Ge4Sn [R3m] was studied in PBE, where its lattice constant a equals 4.213 Å, its lattice constant c equals 51.43 Å, its density equals 5.159 g/cm³, its mean distance to the nearest neighbour equals 2.532 Å, its shortest distance from Ge to its first shell of neighbours equals 2.491 Å and its longest distance from Ge to its first shell of neighbours equals 2.689 Å.

Co2PdPt [Pmmm] (-1.5% (001) biaxial strain) was studied in EAM (force field), where its mean in-plane stress, positive in tension equals -4.532 GPa.

BaHf2O6Sr [P4/mmm] (-1% axial strain in the [110] direction) was studied in PBEsol, where its mean electron effective mass equals 0.45 electron masses.

Within PBE, CoAl [Pm-3m] (on the lattice of RuAl) is found to have an elastic constant C12 of 64.51 GPa, an elastic constant C44 of 81.91 GPa, a largest spin moment on one atom of 0.245 μB, a Poisson's ratio (Hill average) of 0.241, a longitudinal speed of sound in a polycrystal of 5.326 km/s and a transverse speed of sound in a polycrystal of 3.111 km/s.

Within PBEsol, ideal beta-cristobalite GeO2 [Fd-3m] (-1% (110) biaxial strain) is found to have a volume of 21.3 Å³ per atom. As measured, unstrained GeO2 (P42/mnm) has a volume of 9.20 Å³/atom (diffraction).

Within optB88-vdW, Al2NbO8Sb [Cm] is found to have a calculated smallest direct gap of 3.260 eV.

CsCl-type SiRu [Pm-3m] was studied in PBEsol, where its density of states within about 0.2 eV of the Fermi level equals 0.144 states/eV per atom.

Within HSE06@PBE, CaCdMg2S4 [Cm] is found to have a calculated band gap of 3.54 eV.

Within r2SCAN, Sb2FeAlO6 [C2/m] (remark: doubtful: it includes the strain energy of another functional's geometry) is found to have a formation energy of -1.64 eV per atom.

BiLiMg [F-43m] was studied in r2SCAN+D3(BJ) (remark: doubtful), where its mean Fermi velocity equals 6.433 10⁵ m/s.

Mg3O5Zn2 [R-3m] (external pressure of 8 GPa) was studied in HSE06, where its calculated smallest direct gap equals 4.308 eV.

Within PBE, AsIn8N7 [Cm] is found to have a formation energy of 0.17 eV per atom.

PbSi7 [Pm] was studied in GFN1-xTB (tight binding), where its bulk modulus equals 65 GPa.

Hg2STe [P3m1] ((0001) plane strained biaxially by +1%, remaining dimensions unchanged) was studied in PBEsol, where its energy relative to the unstrained cell equals 1.853 meV/atom and its mean in-plane stress, positive in tension equals 0.998 GPa.

Within PBEsol, cubic Mn3Ga [Fm-3m] (remark: not the ground state) is found to have a net magnetic moment of 0.71 μB per atom. Experiment gives Mn3Ga (cubic D0_3, Fm-3m) a saturation moment per atom of 0.133 μB (film, 300 K, on V-buffered MgO, possible atomic disorder).

Mg2ZnCdO4 [P-4m2] (+2% uniaxial strain along [110]) was studied in PBEsol, where its mean electron effective mass equals 0.24 electron masses.

FeHfSc2 [P4/mmm] (using the HfTi2Fe cell parameters) was studied in LDA, where its mean distance to the nearest neighbour equals 2.614 Å and its mean distance from the Sc site to its 13 nearest neighbours equals 2.795 Å.

Within r2SCAN, RuTi [Pm-3m] (using the ZrRu cell parameters) is found to have a density of states within about 0.2 eV of the Fermi level of 0.227 states/eV per atom, a mean Fermi velocity of 5.994 10⁵ m/s, a shear modulus (Hill average) of 69.24 GPa, a Young's modulus (Hill average) of 166.7 GPa, an elastic constant C11 of 245.2 GPa and an elastic constant C12 of 18.08 GPa.

AgI4Sc [P2/m] was studied in PET-OMat-S+D3(BJ) (machine-learned potential) (remark: without LO-TO splitting), where its highest zone-center phonon frequency equals 232 cm⁻¹.

Hf2KLaSe6 [P4/mmm] was studied in BLYP, where its calculated band gap equals 0.21 eV.

Within LDA, Ba2TiSnO6 [Fm-3m] (on the lattice of Ba2ZrSnO6) is found to have a calculated band gap of 2.56 eV.

Within rigid-ion Morse (force field), O6Si2Ti [C2] (-0.75% (001) biaxial strain) is found to have a lowest optical phonon at the zone centre (negative if imaginary) of 124.8 cm⁻¹.

Within MACE-MPA-0 (machine-learned potential), W2IrPt [Pmm2] (+3% uniaxial strain along [010]) is found to have a volume of 15.4 Å³ per atom.

zinc-blende GeSi was studied in PBEsol, where its volume equals 21.2 Å³ per atom.

Within r2SCAN+D3(BJ), AsMg3P [Pmm2] (remark: doubtful) is found to have a hole mass (harmonic mean over directions) of 0.418 m_e.

Within PBE, B5Fe9Mn2V6 [Cm] is found to have a net magnetic moment of 0.23 μB per atom.

ScTaFe3Pt3 [P-4m2] was studied in rSCAN, where its density of states within about 0.2 eV of the Fermi level equals 0.396 states/eV per atom, its spin polarisation near the Fermi level equals -87.10 % and its largest spin moment on one atom equals 2.522 μB.

Within LDA, Ga4S2SeTe [P3m1] (+1.5% (0001) biaxial strain) is found to have an energy relative to the unstrained cell of 3.802 meV/atom and a mean in-plane stress, positive in tension of 1.691 GPa.

Within r2SCAN+rVV10, a 2D form of SSe3Zr2 (remark: doubtful) is found to have a mean electron effective mass of 0.45 electron masses.

Within r2SCAN+D3(BJ), Se5Te3Ti4 [Pm] is found to have a volume of 24.4 Å³ per atom.

Ti3NbN4 [Pm-3m] was studied in r2SCAN, where its density of states within about 0.2 eV of the Fermi level equals 0.423 states/eV per atom.

Hf3V2N5 [Immm] (on the lattice of Hf3Zr2N5) was studied in PBEsol (remark: doubtful), where its net magnetic moment equals 0.28 μB per atom.